Computed values

formula, symmetry, system, method, remark, calculated direct band gap [eV], observed
Ge2Bi2SeTe4, Cm, +1% biaxial strain in the (001) plane, HSE06@PBE, -, 0.559, -
YNbO4 (yttrium niobate), P-4m2, -, r2SCAN, -, 2.563, YNbO4 (C2/c): band gap = 4.4 eV (transmittance)
FeMg3S8, R-3, -, PBEsol, -, 0.783, -
ordered Sn0.5Si0.5O2, P21, "uniaxially strained by +1.5% along [001], zero transverse strain", HSE06@PBE, -, 4.981, -
Al5InSb6, P31m, -2% biaxial strain in the (0001) plane, HSE06@PBE, -, 1.807, -
Sr2PtSO6, C2/m, -, PBE, -, 2.200, -
cubic perovskite barium titanate, -, +5.4% [001]/[110] shear strain, HSE06, -, 2.983, "unstrained BaTiO3 (Pm-3m): band gap = 3.41 eV (thermal gap from high-temperature equilibrium conductivity (above 600 C), conductivity minimum vs PO2)"
ordered Ge0.8125Si0.1875, Cm, "ε_[010] = -1%, uniaxial", PBEsol, doubtful: the gap is so narrow that the bands may be crossed or inverted, 0.078, -